Calculated properties

PBEsol on HSE06 bands + SOC run on rhombohedral Ca1 Sr1 Te2 (R3̄m, #166) finished: electron mobility averaged over all directions at room temperature = 72.54 cm2/V·s, basal-plane component of the electron mobility tensor at room temperature = 72.19 cm2/V·s, electron mobility along the c axis at room temperature = 73.25 cm2/V·s, one-third of the trace of the hole mobility tensor at room temperature = 55.18 cm2/V·s, hole mobility within the (001) plane at room temperature = 53.05 cm2/V·s, c-axis hole mobility at room temperature = 59.43 cm2/V·s
DFT (PBEsol) run on orthorhombic C1 Nb1 W2 (Cmcm, #63) (remark: without LO-TO splitting) finished: top zone-centre optical mode = 538 1/cm
PET-OMAD-S (machine-learned potential) run on tetragonal Ge1 Sn1 Sr1 Zn2 (I4mm, #107) finished: wavenumber of the lowest-lying optical phonon at the Brillouin zone centre (negative if imaginary) = -58.10 1/cm
HISS+SOC run on monoclinic magnesium tantalate (C2/m, #12) finished: calculated energy gap = 7.05 eV [measured: MgTa2O6 (P42/mnm): optical gap 4.28 eV (at an unstated temperature, from the absorption edge in transmission, on a single crystal)]
HSE06+D3(BJ) run on hexagonal S4 Sn1 W1 (P6̄m2, #187) finished: elastic modulus C44 = -87.20 GPa
r2SCAN meta-GGA run on orthorhombic Ca6 In3 Ni2 Pd1 (Cmmm, #65) finished: average distance from Ni to its 8 nearest neighbors = 3.003 Å
optB88-vdW run on trigonal La1 N6 Sc5 (P3̄m1, #164) (remark: doubtful: it includes the strain energy of another functional's geometry) finished: ΔHf = -2.04 eV/atom
r²SCAN+SOC run on trigonal Al1 In2 N2 Sb1 (P3m1, #156) finished: average volume per atom = 18.8 Å³/atom
HSE06 hybrid DFT run on tetragonal Cu1 Ti4 Zn1 (P4/mmm, #123) finished: incompressibility = 128 GPa
HSE06 hybrid DFT run on tetragonal Pd1 Sb3 Zr2 (P4̄m2, #115), (001) in-plane biaxial strain of -1.5% finished: average volume per atom = 21.8 Å³/atom
B3PW91 run on Ga3AlPAs3 (R3m), at 6 GPa finished: calculated direct gap Eg,dir = 2.573 eV
DFT (PBEsol) run on hexagonal La1 Pd1 Pt4 (P6̄m2, #187) finished: electrical resistivity at 300 K = 23.9 μΩ cm
SevenNet-l3i5 (machine-learned potential) run on rhombohedral Hf1 Mg1 N2 (R3̄m, #166), under 10 GPa pressure (remark: without LO-TO splitting) finished: top zone-centre optical mode = 671 1/cm
HSE06 hybrid DFT run on BaTl2Se4 (Cccm) finished: electron effective mass m* = 0.35 m0
PET-OMat-S (machine-learned potential) run on orthorhombic Au2 Nb5 Ta3 (Amm2, #38) finished: average volume per atom = 18.1 Å³/atom
r2SCAN meta-GGA run on beta-Sn (I41/amd) finished: wavenumber of the lowest-lying optical phonon at the Brillouin zone centre (negative if imaginary) = 48.65 1/cm